First-principles data

Task: estimate the HISS result for a thin film exposing the (100) face of CaBi<sub>2</sub>F<sub>8</sub> (thickness ≈ 8 Å, indices referred to the ordered cell, H substituted for the outermost F).
Answer: ionization energy 6.79 eV

Q: What does MACE-MPA-0 (machine-learned potential) give for Ge substituting for Al in Co2AlSi2 (P-3m1) (1 in 9)?
A: The substitution energy is 1.01 eV.

Q: What does DFT (PBEsol) give for PtTl₂Cl₅Br (I4mm)?
A: The formation energy is -0.81 eV/atom.

Q: What does HSE06 hybrid DFT give for Ge<sub>4</sub>SSe<sub>3</sub> (P2<sub>1</sub>/m, #11)?
A: The theoretical widest gap near the Fermi level is 1.430 eV and the theoretical gap between filled and empty levels is 1.430 eV.
Experimentally, GeS0.25Se0.75 (alloy, Pnma) has a band gap of 1.27 eV (nanostructure, diffuse reflectance).

Task: estimate the HSEsol result for Y<sub>2</sub>TaPt<sub>9</sub> (P4/mmm, #123).
Answer: density of states within about 0.4 eV of the Fermi level 0.288 states/eV per atom

Q: What does HSE06 hybrid DFT give for the (100) facet of SrCaSb (I4/mmm, #139) (4.8 Å thick film)?
A: The ionization energy is 2.53 eV.

Q: What does optB88-vdW give for CsRbBr<sub>2</sub>F<sub>2</sub> (I4mm, #107)?
A: The hole mass (harmonic mean over directions) is 2.592 m_e.

Task: estimate the MACE-MPA-0 (machine-learned potential) result for TiSnSi<sub>2</sub>O<sub>8</sub> (Pmmm, #47).
Answer: shear modulus (Hill average) 122.1 GPa, Young's modulus (Hill average) 307.9 GPa, highest zone-centre vibration of the computed cell 890.2 cm⁻¹, Poisson's ratio (Hill average) 0.261, longitudinal speed of sound in a polycrystal 8.794 km/s and transverse speed of sound in a polycrystal 5.000 km/s

Task: estimate the HSE06 hybrid DFT result for a cadmium-for-manganese substitution in MnNi<sub>3</sub> (P6<sub>3</sub>/mmc, #194) (site fraction 1/6) (remark: doubtful: the cells may be in different spin or electronic states, so their differences needn't come from the stated change).
Answer: substitution energy 0.85 eV

Task: estimate the DFT (PBEsol) result for a neutral missing chlorine atom in a sheet of AgBrCl (36-atom host supercell, chemical potentials taken from the elemental phases).
Answer: formation energy 0.81 eV

Task: estimate the PET-OMat-S (machine-learned potential) result for W<sub>4</sub>Mo<sub>4</sub>CoNi (P1, #1).
Answer: volume 15.1 Å³/atom

Task: estimate the DFT (PBEsol) result for MoCoGa (F-43m, #216).
Answer: longitudinal speed of sound in a polycrystal 6.183 km/s, transverse speed of sound in a polycrystal 3.321 km/s and elastic Debye temperature 454.8 K

Task: estimate the r2SCAN meta-GGA result for a neutral Cu-on-Fe antisite in FePtPdCu (I-4m2) (32-atom cell, from the pure elements).
Answer: formation energy 0.43 eV

Q: What does HSE06 hybrid DFT give for the (110) facet of YAgCu (I4mm, #107) (7.5 Å thick film)?
A: The work function is 3.41 eV.

Task: estimate the PBEsol+DMFT result for Au substituting for Co in Ir3Co (Imm2) (1 in 9).
Answer: largest lasting moment of a d shell in the paramagnet 0.867 μB and largest instantaneous moment of a d shell 1.679 μB

Task: estimate the N12-SX result for the (100) facet of K<sub>2</sub>CaBr<sub>4</sub> (C2/m, #12) (6.1 Å thick film).
Answer: theoretical band gap 5.18 eV

Q: What does rev-vdW-DF2 give for the (110) facet of ScRh<sub>4</sub> (I4/m, #87) (12.9 Å thick film)?
A: The work function is 5.03 eV.

Task: estimate the SevenNet-l3i5 (machine-learned potential) result for an iridium-for-cobalt substitution (next to 4 Ge, 2 Pd and 6 Ti) in Ti<sub>2</sub>CoPdGe<sub>2</sub> (Amm2, #38) (site fraction 1/6).
Answer: substitution energy -0.51 eV

Q: What does r2SCAN+rVV10 give for the (100) facet of RbAgO<sub>2</sub> (Cmcm, #63) (9.3 Å thick film)?
A: The ionization energy is 3.85 eV.

Task: estimate the OFR2 result for Cu2ZnGeTe4 (I-4).
Answer: theoretical band gap 0.00 eV

Q: What does rev-vdW-DF2 give for a two-dimensional (2D) nanosheet of Mg<sub>2</sub>Al<sub>2</sub>Se<sub>5</sub> (P-3m1, #164) (2-layer stack)?
A: The electron affinity is 3.90 eV.

Q: What does SOGGA give for Sn<sub>3</sub>Ge<sub>2</sub> (Imma, #74)?
A: The volume is 29.5 Å³/atom.

Q: What does DFT-LDA give for the (110) facet of Sc<sub>2</sub>SbTe (P4/mmm, #123) (8.7 Å thick film)?
A: The work function is 3.93 eV.

Q: What does HISS give for a manganese-for-molybdenum substitution in β-Mn-type Mo<sub>3</sub>Al<sub>2</sub>C (site fraction 1/12) (remark: doubtful: the cell isn't fully relaxed)?
A: The density of states within about 0.4 eV of the Fermi level is 0.347 states/eV per atom, the spin polarisation near the Fermi level is 4.42 %, the net spin moment of the cell is 4.404 μB and the largest spin moment on one atom is 3.808 μB.

Q: What does DFT-LDA give for the (110) surface of TiCoAl (Cmcm) (10.9 Å film) (remark: doubtful: it includes the strain energy of another functional's geometry)?
A: The surface energy is 2.68 J/m2.

Q: What does HSE06 hybrid DFT give for the (010) facet of SnSi<sub>3</sub> (Imm2, #44) (19.8 Å thick hydrogen-passivated film)?
A: The electron affinity is 3.77 eV.

Q: What does SG4 give for the (010) surface of Ba2SrPd (Immm) (9.1 Å film)?
A: The theoretical band gap is 0.00 eV.

Task: estimate the HSE06 hybrid DFT result for a thin film exposing the (100) face of SrPd<sub>2</sub>P<sub>4</sub> (thickness ≈ 10 Å, indices referred to the ordered cell, As substituted for the outermost P).
Answer: density of states within about 0.2 eV of the Fermi level 0.083 states/eV per atom

Task: estimate the HSE06 hybrid DFT result for the (010) facet of CaH<sub>2</sub>PbO<sub>2</sub>Br<sub>2</sub> (Cm, #8) (5.8 Å thick film).
Answer: electron affinity 2.97 eV

Task: estimate the HISS result for a neutral missing magnesium atom (12-fold site) in SrMg<sub>6</sub>Au<sub>4</sub> (P-6m2, #187) (supercell of 33 atoms).
Answer: density of states within about 0.4 eV of the Fermi level 0.347 states/eV per atom

Q: What does DFT-LDA give for Li<sub>2</sub>PbSnS<sub>2</sub>Se<sub>2</sub> (C2, #5)?
A: The theoretical widest gap near the Fermi level is 1.677 eV and the theoretical gap between filled and empty levels is 1.677 eV.

Task: estimate the DFT (PBEsol) result for TiNb<sub>3</sub>C<sub>3</sub> (R3m, #160).
Answer: density of states within about 0.4 eV of the Fermi level 0.471 states/eV per atom